Calculated properties

At the DFT (PBEsol) level, zinc blende iron mononitride in F-43m, no. 216 (remark: without LO-TO splitting) shows a maximum zone-center phonon frequency (no LO-TO splitting) of 661 1/cm. According to MACE-MPA-0 (machine-learned potential), IrPtO4 in Cmmm (-1% uniaxial strain along [100]) has a volume per atom of 11.1 Å³ per atom. At the DFT (PBEsol) level, HfZr2TiO8 in Pm shows a lattice parameter a of 6.345 Å, a cell parameter along the b axis of 3.945 Å, a unit cell dimension c of 9.463 Å, a mass density of 3.763 g/cc, a mean nearest-neighbour (NN) spacing of 1.933 Å and a conventional unit cell angle β of 90.06 degrees. At the DFT (PBE) level, trigonal HgMgTe3Zn in P3m1, no. 156 ((0001) plane strained biaxially by -4.5%) (remark: without LO-TO splitting) shows a maximum zone-center phonon frequency (no LO-TO splitting) of 272 1/cm. At the LDA (VWN) level, antiperovskite CMgNi3 shows a calculated band gap of 0.00 eV. As measured, it has a band gap of 0 eV (perovskite, a metal, no gap). According to DFT (PBE), cubic Al4As3P in P-43m, no. 215 has an electron effective mass of 0.31 m_e. According to DFT (PBE), GaInAsSb in Pmm2 has a mass density of 5.301 g/cc, a mean nearest-neighbour (NN) spacing of 2.627 Å, a lattice parameter a of 4.364 Å, a cell parameter along the b axis of 4.400 Å, a unit cell dimension c of 6.220 Å and a mean bond length between the In site and its 4 nearest neighbours of 2.755 Å. At the MACE-MPA-0 (machine-learned potential) level, hexagonal AgInLa6 in P-6m2, no. 187 (remark: without LO-TO splitting) shows a maximum zone-center phonon frequency (no LO-TO splitting) of 130 1/cm. According to DFT-LDA, NbWS2Se2 in P3m1 (-1.6% biaxial strain in the (0001) plane) has a N(E) within ~0.2 eV of E_F of 0.463 states/eV per atom. According to MACE-MPA-0 (machine-learned potential), tetragonal AuLaO6Ti2 in P4/mmm, no. 123 has a volume per atom of 12.0 Å³ per atom. At the PET-OMat-S (machine-learned potential) level, rhombohedral AlBP2 in R3m, no. 160 shows an elastic constant C44 of 63.78 GPa, a Poisson's ratio ν_H in the Hill approximation of 0.229, a Vickers hardness H_V from an empirical formula of 10.41 GPa, a polycrystalline longitudinal sound velocity of 8.755 km/s, a polycrystalline shear wave velocity of 5.189 km/s and a Debye temperature from elastic constants of 676.7 K. According to DFT (PBEsol), ilmenite NaSbO3 in R-3 has a Voigt–Reuss–Hill shear modulus of 37.42 GPa, a VRH Young's modulus of 96.84 GPa, an elastic constant C11 of 206.7 GPa, an elastic constant C12 of 94.01 GPa and an elastic constant C13 of 26.96 GPa. According to DFT (PBEsol), trigonal AlIn2N3 in P-3m1, no. 164 has a hole effective mass (harmonic mean over directions) of 0.636 m_e. According to DFT (PBEsol), tetragonal Li4NbO4 in I4/m, no. 87 ((001) plane strained biaxially by +1%) has a lattice strain perpendicular to the (001) planes of -0.846 %. According to SevenNet-l3i5+D3(BJ) (machine-learned potential), trigonal tin(IV) oxide in P3121, no. 152 has a volume per atom of 16.2 Å³ per atom. When SnO2 (P42/mnm) is measured, the volume is 11.97 Å³/atom (diffraction). At the optB88-vdW level, hexagonal C2SiZr in P63mc, no. 186 ((0001) plane strained biaxially by -2%) shows a volume per atom of 13.0 Å³ per atom. At the HSE06 hybrid DFT level, a free-standing 2D crystal of GeS4Sb2 (remark: doubtful) shows a conduction band minimum below the vacuum level of 4.90 eV. At the DFT (PBE) level, monoclinic AlN4Sc3 in Pm, no. 6 (uniaxial strain ∥ [100]: +3%, transverse dimensions constant) shows a mean nearest-neighbour (NN) spacing of 2.039 Å, a smallest first-neighbour distance of scandium of 2.067 Å and a distance from scandium to the furthest atom in its first coordination sphere of 2.460 Å. According to DFT (PBEsol), monoclinic CoGe2Ni3Si2 in Pm, no. 6 has a volume per atom of 12.3 Å³ per atom. At the HSE06@PBE level, tetragonal O9SnSr3Zr2 in P4/mmm, no. 123 shows a calculated lowest direct band-gap energy E_dir of 4.983 eV. At the DFT (PBE) level, rhombohedral Al2GaInSe6 in R3, no. 146 ((0001) plane strained biaxially by +1.2%) shows a strain energy of 2.662 meV/atom and a mean in-plane stress σ_∥ (positive = tensile) of 1.605 GPa. At the r2SCANh level, tetragonal CaF4Mn in I4/mcm, no. 140 shows a magnetic moment per atom of 0.83 Bohr magnetons per atom. According to PET-MAD-S 1.6 (machine-learned potential), tetragonal C2Hf3N5Zr4 in I4mm, no. 107 has a Voigt–Reuss–Hill shear modulus of 141.4 GPa, a VRH Young's modulus of 346.7 GPa, an elastic constant C11 of 390.1 GPa, an elastic constant C12 of 171.5 GPa, an elastic constant C13 of 72.86 GPa and an elastic constant C33 of 480.8 GPa. At the HSE06 hybrid DFT level, hexagonal lanthanum lutetium oxide in P63/mmc, no. 194 shows a calculated band gap of 4.77 eV. Measurements on LaLuO3 (perovskite, Pnma) find an optical gap of 5.6 eV. At the SCAN level, NbSiC2 in Ima2 (remark: doubtful: it includes the strain energy of another functional's geometry) shows an energy per atom referenced to the R3m atomic arrangement of 47.76 meV/atom. According to HSE06 hybrid DFT, trigonal Al5GaN6 in P3m1, no. 156 has a calculated band gap of 4.82 eV. According to HSE06@PBE, CuAu-ordered GaAlN2 in P-4m2 (-1% biaxial strain in the (001) plane) has a calculated band gap of 4.01 eV. According to DFT (PBEsol), monoclinic Cl6K5Rb in C2/m, no. 12 ((100) plane strained biaxially by +2.25%) has a calculated lowest direct band-gap energy E_dir of 4.920 eV. According to DFT (PBE), trigonal Cu2GaInO4 in P-3m1, no. 164 has a Voigt–Reuss–Hill shear modulus of 41.62 GPa, a VRH Young's modulus of 112.8 GPa, an elastic constant C11 of 171.2 GPa, an elastic constant C12 of 77.87 GPa and an elastic constant C13 of 94.38 GPa. According to MACE-MPA-0 (machine-learned potential), spinel tricobalt tetraselenide in Fd-3m, no. 227 has a heat of formation of -0.29 eV per atom. When Co0.75Se (alloy, γ) is measured, the formation enthalpy is -71.4 kJ/mol (873 K result recalculated to 298 K with estimated heat capacity, isopiestic vapour pressure). According to DFT (PBE), orthorhombic AlMo in Cmmm, no. 65 has a mass density of 6.656 g/cc, a mean nearest-neighbour (NN) spacing of 2.699 Å, a lattice parameter a of 3.293 Å, a cell parameter along the b axis of 4.356 Å, a unit cell dimension c of 4.276 Å and a mean bond length between the Mo site and its 12 nearest neighbours of 2.827 Å. According to r2SCAN meta-GGA, Li2Co3BiO8 in R-3m has a maximum spin magnetic moment on a single atom of 0.000 μB.